DFT results

Al3Ga3InP7 (space group #160), neutral phosphorus vacancy defect (Vac_{P}) (site 3 of 7), 42-atom cell | HSE (remark: doubtful: the run may have ended in a false, metastable or unconverged electronic or spin state) | calculated widest DOS gap near the Fermi level E_F 0.418 eV | calculated gap between the highest occupied and lowest unoccupied levels 0.000 eV | net μ_spin per cell 0.500 μB | largest on-site spin moment 0.048 μB
LiO6Sr3Ta (space group #167), cadmium-on-lithium substitution (Cd_{Li}), 1 in 4 | HSE | calculated widest DOS gap near the Fermi level E_F 3.672 eV | calculated gap between the highest occupied and lowest unoccupied levels 0.862 eV | net μ_spin per cell 1 μB | largest on-site spin moment 0.224 μB
Cd2S2TeZn (space group #156) | HSE | calculated widest DOS gap near the Fermi level E_F 1.277 eV | calculated gap between the highest occupied and lowest unoccupied levels 1.277 eV
AgCNO (space group #11), neutral carbon vacancy defect (Vac_{C}), 32-atom cell | GW (G₀W₀@r2SCAN) (remark: doubtful) | calculated widest DOS gap near the Fermi level E_F 2.188 eV
Al4GaIn2P7 (space group #8), neutral indium vacancy defect (Vac_{In}) (site 1 of 2), 28-atom cell | HISS (remark: doubtful: the moment doesn't fit the electron count, so bands are partly filled on this k-mesh) | calculated widest DOS gap near the Fermi level E_F 1.150 eV | calculated gap between the highest occupied and lowest unoccupied levels 0.000 eV | net μ_spin per cell 2 μB | largest on-site spin moment 0.465 μB
AlO6Sc2V (space group #146), silicon-on-aluminum substitution (Si_{Al}), 1 in 4 | HSEsol (remark: doubtful: the run may have ended in a false, metastable or unconverged electronic or spin state) | calculated widest DOS gap near the Fermi level E_F 1.929 eV | calculated gap between the highest occupied and lowest unoccupied levels 0.000 eV | largest on-site spin moment 1.802 μB
LiBiF4 (space group I41/a), S substituting for F, 1 in 16 | DD-r2SCANH (remark: doubtful) | calculated widest DOS gap near the Fermi level E_F 4.134 eV
LiTaO3 (lithium tantalate) (space group #63), bromine-on-oxygen substitution (Br_{O}) (next to 2 Li and 1 Ta), 1 in 18 | HSE06@PBE | calculated widest DOS gap near the Fermi level E_F 2.950 eV | calculated gap between the highest occupied and lowest unoccupied levels 1.496 eV | net μ_spin per cell 1 μB | largest on-site spin moment 0.303 μB [experiment: undoped LiTaO3 (R3c): optical gap 4.64 eV (single crystal, optical absorption)]
AlAs2Ga5P4 (space group #8), neutral phosphorus self-interstitial (P_{i}), 36-atom cell | GGA-PBEsol | calculated widest DOS gap near the Fermi level E_F 0.610 eV | calculated gap between the highest occupied and lowest unoccupied levels 0.000 eV
CoH6KRb2 (space group #225), strontium-on-rubidium substitution (Sr_{Rb}), 1 in 8 | HSE | calculated widest DOS gap near the Fermi level E_F 4.150 eV | calculated gap between the highest occupied and lowest unoccupied levels 0.000 eV
MgCu2SiS4 (space group Pmn21) | B1WC | calculated widest DOS gap near the Fermi level E_F 2.957 eV | calculated gap between the highest occupied and lowest unoccupied levels 2.957 eV [experiment: band gap 3.2 eV (powder, UV/Vis/NIR diffuse reflectance)]
Hg3Te7Zn4 (space group #1) | LMBJ | calculated widest DOS gap near the Fermi level E_F 1.085 eV | calculated gap between the highest occupied and lowest unoccupied levels 1.085 eV
AlGa3Se4 (space group #156) | TASK | calculated widest DOS gap near the Fermi level E_F 1.949 eV | calculated gap between the highest occupied and lowest unoccupied levels 1.949 eV
O6SnTi2 (space group #162) | GW (G₀W₀@HSE06) | calculated widest DOS gap near the Fermi level E_F 3.855 eV | calculated gap between the highest occupied and lowest unoccupied levels 3.855 eV
AlGaSeTe (space group #156), neutral aluminum vacancy defect (Vac_{Al}) (site 3 of 4), 48-atom cell | r2SCAN+D3(BJ) (remark: doubtful) | calculated widest DOS gap near the Fermi level E_F 0.534 eV
AgAlTe4Zn2 (space group #121), mercury-on-silver substitution (Hg_{Ag}), 1 in 4 | r²SCAN | calculated widest DOS gap near the Fermi level E_F 1.307 eV | calculated gap between the highest occupied and lowest unoccupied levels 0.000 eV
Li2SrSiO4 (lithium strontium orthosilicate) (space group #121), neutral strontium vacancy defect (Vac_{Sr}), 32-atom cell | r2SCAN+D3(BJ) | calculated widest DOS gap near the Fermi level E_F 5.726 eV | calculated gap between the highest occupied and lowest unoccupied levels 0.000 eV
ScBi2S4Br (space group C2/m), neutral Bi vacancy, 48-atom cell | DD-r2SCANH | calculated widest DOS gap near the Fermi level E_F 1.355 eV | calculated gap between the highest occupied and lowest unoccupied levels 1.237 eV | net μ_spin per cell 1 μB
InAl3P3As (space group Cm), neutral P-on-Al antisite (site 3 of 3), 48-atom cell | HSE | calculated widest DOS gap near the Fermi level E_F 1.122 eV | calculated gap between the highest occupied and lowest unoccupied levels 0.590 eV
GaSSe (space group #1) | r²SCAN | calculated widest DOS gap near the Fermi level E_F 1.155 eV | calculated gap between the highest occupied and lowest unoccupied levels 1.155 eV
CaCr2O6 (space group #12) | HSE12 (remark: doubtful) | calculated widest DOS gap near the Fermi level E_F 2.889 eV
GeS2 (germanium disulfide) (space group #137), tin-on-germanium substitution (Sn_{Ge}), 1 in 8 | r2SCAN+D3(BJ) | calculated widest DOS gap near the Fermi level E_F 1.495 eV | calculated gap between the highest occupied and lowest unoccupied levels 1.495 eV [experiment: undoped GeS2 (amorphous, glass): optical gap 3.2 eV (approximate)]
HfZrTiS6 (space group P3m1), Sb substituting for S (site 6 of 6), 1 in 24 | r2SCAN+rVV10 (remark: doubtful: the moment doesn't fit the electron count, so bands are partly filled on this k-mesh) | calculated widest DOS gap near the Fermi level E_F 0.237 eV | calculated gap between the highest occupied and lowest unoccupied levels 0.000 eV
VIn2AlO6 (space group R3) | HSE | calculated widest DOS gap near the Fermi level E_F 2.438 eV | calculated gap between the highest occupied and lowest unoccupied levels 2.438 eV | largest on-site spin moment 1.652 μB